Compound, Space group, Case, experiment, Functional, Result
CdGaMg, I-4m2, -, -, DFT-PBEsol, density of states within about 0.2 eV of the Fermi energy 0.429 states/eV per atom; avg. Fermi velocity v_F 11.12 10⁵ m/s
cubic FeLaO3, -, at 2 gigapascals, FeLaO3 (Pnma) at ambient pressure: volume = 12.11 Å³/atom (diffraction), DFT-PBE, mean atomic volume 11 Å³/atom